Calculated properties

According to GW (G₀W₀@PBE), SnTiS₄ [P3m1] has a computed energy gap of 1.25 eV. At the PBEsol level, BaS₂ [C2/c] (+2% equibiaxial strain in (001)) shows a low-frequency dielectric constant of 10.2. According to GFN1-xTB (tight binding), NbW3S7Se [Cm] (-2% uniaxial strain along [100]) has an electronic density of states near the Fermi level (within about 0.4 eV) of 0.323 states/eV per atom, an energy relative to the unstrained structure of 1.607 meV per atom and a uniaxial normal stress (compression negative) of -1.480 GPa. According to LDA, WMoS2Se2 [P-6m2] has an average volume per atom of 18.3 A^3/atom. At the HSEsol level, Ti2S3Se [P3m1] shows a computed energy gap of 0.00 eV. At the GFN1-xTB (tight binding) level, In2GaAlP4 [P-4m2] (-0.5% biaxial strain in the (001) plane) shows an energy relative to the unstrained structure of 0.348 meV per atom and an average in-plane normal stress (+ tensile, − compressive) of -0.471 GPa. According to PBE+D3(BJ), MoW₃S₂Se₆ [P3m1] (-1.2% uniaxial deformation along [112̄0]) has an average volume per atom of 19.0 A^3/atom. As measured, unstrained TiO2 (anatase, I41/amd) has a = 3.78, c = 9.49 Å and a density of 3.9 g/cm³ (theoretical density). At the PBEsol level, anatase TiO2 [I41/amd] (+1% biaxial strain in the (001) plane) shows a unit-cell parameter a of 3.811 Å, a lattice parameter c of 9.424 Å, a ρ of 3.876 g/cm³, an average nearest-neighbor distance of 1.943 Å, a smallest first-neighbour distance of oxygen of 1.943 Å and a distance from O to its farthest first-shell neighbor of 1.974 Å. Experimentally, AgRbF3 (I4/mcm) has a volume of 16.94 Å³/atom (diffraction). According to PBEsol, AgRbF₃ [Pm3̄m] has an average volume per atom of 16.3 A^3/atom. According to PBE, Mn2CoAgSb2 [R3m] (-1% uniaxial strain along [11-20]) has an average transverse strain of 0.384 %. According to LDA, Ti₂ZrPb₃O₉ [P4/mmm] has a ΔHf of -2.69 eV per atom. At the PBE level, TiZrSr₂O₆ [I4/m] (P = 4 GPa) shows a unit-cell parameter a of 5.631 Å, a lattice parameter c of 8.103 Å, a ρ of 5.304 g/cm³, an average nearest-neighbor distance of 2.107 Å, a smallest first-neighbour distance of oxygen of 1.968 Å and a distance from O to its farthest first-shell neighbor of 2.078 Å. According to PBE, Cd₂MgO₃ [P3̄m1] ((0001) biaxial strain, ε∥ = +2%, ε⊥ = 0) has a minimum optical phonon frequency ω_min at the Γ point (imaginary modes negative) of 84.38 cm⁻¹. At the PBEsol level, LaPt₂GeSn [Pmm2] (+1.5% uniaxial deformation along [001]) shows a distance from Ge to its farthest first-shell neighbor of 2.615 Å. According to PBEsol, AgLiH₂O₂ [Pma2] has a ρ of 4.470 g/cm³, an average nearest-neighbor distance of 1.332 Å, a unit-cell parameter a of 5.690 Å, a lattice parameter b of 6.687 Å, a lattice parameter c of 2.906 Å and an average nearest-neighbor distance at the 10-coordinate Li site of 2.226 Å. At the PET-OMat-S (machine-learned potential) level, Pd2Ag7Cu3Sn4 [Pm] (-1.2% uniaxial strain along [001]) shows an energy relative to the unstrained structure of 0.416 meV per atom and a uniaxial normal stress (compression negative) of -0.624 GPa. According to PBE+SOC, PbSrNF [R3m] has an electron band mass of 0.27 m_0. At the WC level, GeSi₃C₄ [P3m1] (uniaxial [0001] strain of +1.5%, laterally clamped) shows an electron band mass of 0.35 m_0. According to PBEsol, Sn₃Ca₂BaO₉ [P4/mmm] (at the lattice parameters of BaSr₂Sn₃O₉) has a computed energy gap of 1.05 eV. At the AM05 level, SnHfPb₂O₆ [I4mm] (P = 6 GPa) shows a computed energy gap of 2.45 eV. According to PBEsol, Hf₂PbBaO₆ [P4/mmm] (remark: doubtful) has an electron band mass of 0.83 m_0. As measured, CuAlTe2 (chalcopyrite, I-42d) has a Debye temperature of 303 K. At the PET-MAD-S 1.6+D3(BJ) (machine-learned potential) level, CuAlTe2 [P3m1] shows an elastic stiffness coefficient c44 of 15.73 GPa, a polycrystalline Poisson's ratio ν (Hill average) of 0.324, a polycrystalline P-wave velocity of 3.909 km s⁻¹, a transverse sound velocity vt of the polycrystalline aggregate of 1.995 km s⁻¹ and a Debye temperature from elastic constants of 221.6 K. At the LDA level, Mg2CdWTe6 [Fm-3m] (remark: doubtful: it includes the strain energy of another functional's geometry) shows a ΔHf of 0.41 eV per atom. According to SevenNet-l3i5 (machine-learned potential), NiCu2Al2 [R3m] has a ΔHf of -0.17 eV per atom. According to rVV10, PtNbSe₄ [P2/m] has an average volume per atom of 23.3 A^3/atom. In the lab, WS2 (P63/mmc) shows a formation enthalpy of -259.4 kJ/mol (thermochemical tables). According to r²SCAN, WS2 [P21/c] (remark: doubtful: it includes the strain energy of another functional's geometry) has a ΔHf of -0.58 eV per atom. According to MACE-MPA-0 (machine-learned potential), Zr2InB [P63/mmc] has a minimum optical phonon frequency ω_min at the Γ point (imaginary modes negative) of 51.20 cm⁻¹. According to PET-OMat-S (machine-learned potential), Au3Al2GaS6 [Cm] (remark: without LO-TO splitting) has an ω_max(Γ) of 399 cm⁻¹. According to PBE+D3(BJ), Sn2SSe3 [P3m1] has a computed Eg (direct) of 0.917 eV. At the EAM (force field) level, Fe7Ni [C2/m] (-0.8% uniaxial strain along [100]) shows an average volume per atom of 11.4 A^3/atom. At the PBEsol level, TaSbSe₅ [I4mm] shows a ΔHf of 0.09 eV per atom. At the PET-OMAD-S (machine-learned potential) level, ZnCd₃Se₄ [Pm] shows a minimum optical phonon frequency ω_min at the Γ point (imaginary modes negative) of 32.37 cm⁻¹.